Computed values

Crystal	Symmetry	Case	Method	Remark	Result	measured
ordered Ga₀.₆In₀.₄Bi	No. 119	-	PBEsol	-	calculated VBM–CBM gap 0.00 eV	-
ordered AlAs₀.₅Sb₀.₅	No. 156	-	PBEsol	doubtful: the gap is so narrow that the bands may be inverted	CBM effective mass 0.10 m₀	-
kesterite-type copper zinc germanium selenide	-	-	SevenNet-l3i5 (machine-learned potential)	-	c44 28.23 GPa; polycrystalline Poisson's ratio ν (Hill average) 0.342; vL (polycrystal) 4.027 km/s; S-wave velocity of the polycrystalline material 1.974 km/s; Debye temperature from elastic wave velocities 233.7 K	Cu2ZnGeSe4 (I-42m): Debye temperature = 260 K (polycrystal, from elastic constants, from ultrasonic pulse-echo speeds of sound)
Ta₂W₂Co	No. 139	-	r2SCAN	not the ground state	heat of formation -0.10 eV/atom	-
RbYS₂	No. 194	-	DD-r²SCANH	-	calculated VBM–CBM gap 4.03 eV	RbYS2 (R-3m): band gap = 4.04 eV (doped, band edge in photoluminescence excitation)
Cd₃Hg₃Se₅Te	No. 156	-	PET-MAD-S 1.6 (machine-learned potential)	-	bulk elastic modulus 45 GPa	-
WSi	P4/nmm	-	OFR2	-	volume 13.9 Å³/atom	-
CaCu5-type SrPt₅	-	-1.2% isotropic strain within the (101̄0) plane	CHGNet 0.3.0 (machine-learned potential)	-	volume 19.2 Å³/atom	unstrained SrPt5 (P6/mmm): volume = 18.35 Å³/atom (diffraction)
ordered Li₀.₅Na₀.₅NbO₃	No. 25	-	r2SCAN	-	minimum optical phonon frequency ω_min at the Γ point (imaginary modes negative) 81.97 1/cm; mean high-frequency relative permittivity 4.474; zero-frequency electronic refractive index (directional average) 2.115	-
SrMgCuZn	R3m	-	HSE06	-	volume 25.1 Å³/atom	-
scheelite-type yttrium orthovanadate	-	-	DD-r²SCANH	-	calculated VBM–CBM gap 5.14 eV	YVO4 (I41/amd): band gap = 3.5 eV
Li₄BaP₂	No. 166	same cell size and shape as Li₄BaAs₂	HSE06	-	calculated direct gap Eg,dir 1.999 eV	-
Ag2Hf2NbPO10	C2	-	PBEsol	doubtful: the cell and its end members may not have kept one structure	excess enthalpy over a mechanical mixture of C2/c AgHfPO₅ and C2/c AgHfNbO₅ 10.03 meV atom⁻¹	-
MgZn3Se2Te2	P3m1	at 6 GPa	PBEsol	-	volume 23.9 Å³/atom	-
Mn₂RhGe	No. 123	-	PBEsol	-	c12 187.7 GPa; c13 148.2 GPa; c33 305.1 GPa; c44 115.6 GPa; largest on-site spin moment 2.509 μ_B; polycrystalline Poisson's ratio ν (Hill average) 0.311	-
TiPtPd₂	No. 123	-	r2SCAN	-	phonon-limited basal-plane resistivity at 300 K 11.40 micro-ohm cm; phonon resistivity ρph parallel to c at T = 300 K 10.95 micro-ohm cm; total EPC strength λ 0.072; electron mean free path λ (300 K) 49.03 nm	-
TiCo₇	No. 225	same cell size and shape as TiRh₇	r²SCAN+rVV10	doubtful	calculated VBM–CBM gap 0.00 eV	-
WRu3Al2	P4/mmm	-1% biaxial strain in the (100) plane	HSE06	-	volume 13.6 Å³/atom	-
K2NaSb	F-43m	-	MACE-MPA-0 (machine-learned potential)	-	heat of formation -0.39 eV/atom	-
germanium ditelluride	No. 14	external pressure of 6 GPa	LDA	-	electronic density of states near the Fermi level (within about 0.4 eV) 0.303 states/eV per atom	-
Pb2Si3Ge5	R3m	-	AM05	-	electronic density of states near the Fermi level (within about 0.2 eV) 0.135 states/eV per atom	-
ScAuGe	F-43m	on the lattice of ScAuSn	MS2	doubtful: the gap is so narrow that the bands may be crossed or inverted	calculated VBM–CBM gap 0.06 eV	-
WV₂B₆	No. 191	-	MS2	-	calculated VBM–CBM gap 0.00 eV	-
Cd8SeTe7	P-4m2	-	r²SCAN+D3(BJ)-ATM	-	hole effective mass (harmonic mean over directions) 0.213 m₀	-
Al₃PSb₂	No. 156	-	PBEsol	-	volume 26.0 Å³/atom	-
CuBO₂	No. 15	-	HSE06+BSE	-	ground-state direct-exciton binding energy 1.036 eV; first bright exciton energy EX 2.666 eV; refractive index at λ = 589 nm from the Bethe–Salpeter equation 2.076	-
BaSrAgBi	No. 216	external pressure of 2 GPa	PBEsol+D3	-	minimum optical phonon frequency ω_min at the Γ point (imaginary modes negative) 67.96 1/cm	-
Ba2CuAgO8	P1	-	LDA	-	heat of formation -1.40 eV/atom	-
Rb₂SeCl₆	No. 225	-	PET-MAD-S 1.6 (machine-learned potential)	-	volume 28.4 Å³/atom	volume = 27.59 Å³/atom (diffraction)
hexagonal titanium diboride	-	-	optB86b-vdW	-	volume 8.5 Å³/atom	volume = 8.55 Å³/atom (diffraction)
In2AlBAs4	Amm2	-	r2SCAN	-	minimum optical phonon frequency ω_min at the Γ point (imaginary modes negative) 47.78 1/cm	-
NbVMn2	Fm-3m	-	LDA	-	electronic density of states near the Fermi level (within about 0.2 eV) 0.386 states/eV per atom; G_Hill 110.5 GPa; polycrystalline Young's modulus (Hill) 290.9 GPa; c11 510.2 GPa; c12 141.1 GPa; c44 77.35 GPa	-